[r2SCAN] cesium rubidium indium fluoride (Cs2RbInF6) (space group Fm-3m, No. 225) (remark: without LO-TO splitting): highest zone-center phonon frequency = 507 cm⁻¹
[r2SCAN+D4] Ho3O4Cl (space group C2/m, No. 12): volume = 15 Å³ per atom
[HSE06] rock-salt boron nitride: calculated least direct gap = 7.26 eV [experiment: BN (hexagonal (h-BN), P63/mmc): smallest direct gap 6.4 eV (film, 300 K, photocurrent spectroscopy)]
[G₀W₀@r2SCAN] magnesium indium chloride (MgInCl3) (space group R3m, No. 160): least direct gap by G0W0 from r2SCAN = 5.66 eV, excess of the least direct gap over the band gap by G0W0 from r2SCAN = 0.00 eV
[HSE06] Te6O11Cl2 (space group Cmcm, No. 63): calculated band gap = 4.1 eV
[HSE06] C2ON2 (space group Cmcm, No. 63): calculated band gap = 3.2 eV
[r2SCAN] scandium niobium boride (ScNbB3) (space group Cmcm, No. 63): net magnetic moment = 0.0 μB per atom
[r2SCAN] ScZr (space group P-6m2): formation energy = 0.0 eV per atom
[r2SCAN+rVV10] InSeF (space group C2/m, No. 12): calculated band gap = 1.4 eV
[r2SCAN] strontium gallium silicide (SrGaSi) (space group P-6m2, No. 187): share of sunlight that a flat surface absorbs = 57 %, plasmonic quality −ε1/ε2 at 555 nm = 0.00, reflectance at 555 nm = 36 %, transmittance of daylight through a film 10 nm thick = 37 %, contrast of the reflectance between polarisations at 555 nm = 19 points, ratio of the second-greatest to the greatest of the three principal plasma energies = 1
[r2SCAN] CsLa2CuTeS3 (space group Cmcm): net magnetic moment = 0.0 μB per atom
[r2SCAN+rVV10] GaGeS (space group R-3m): holes' distance to the next band at their edge = 0.00 eV, electrons' least distance to the next band, among the states near their edge = 0.98 eV, holes' least distance to the next band, among the states near their edge = 0.00 eV, distance from the electrons' edge to the other spin's = 0.00 eV, distance from the holes' edge to the other spin's = 0.00 eV, mean electron mass within the layers = 0.18 mₑ